According to r2SCAN+U, triclinic Co3La4O12Ti (P-1, no. 2) has a volume of 11.9 Å3/atom.

At the r2SCAN level, hexagonal AlNiTb (P-62m, no. 189) shows a volume of 18.0 Å3/atom. Measurements on it find a volume of 18.21 Å³/atom (diffraction).